r²SCAN+rVV10 run on SrPb2 [P-3m1] finished: heat of formation = -0.51 eV/atom
r²SCAN run on Zr2WN4 [P63/m] finished: mean atomic volume = 12.2 Å³/atom
revTPSS run on cubic CoSe2 [Pa-3] finished: mean atomic volume = 16.1 Å³/atom; vs measured: volume 16.76 Å³/atom (diffraction)
r²SCAN run on ThFe2B2 [I4/mmm] finished: K_0 = 167 GPa
PBEsol run on AcFeNi2(0001) slab [R-3m] finished: workfunction = 2.22 eV
r²SCAN run on Zr2NiGe2 [C2/m] finished: mean atomic volume = 16.9 Å³/atom
r²SCAN+rVV10 run on Mg4HgO5 [C2/m] finished: heat of formation = -2.49 eV/atom
r²SCAN run on NbSe4 [P4/mcc] finished: heat of formation = -0.60 eV/atom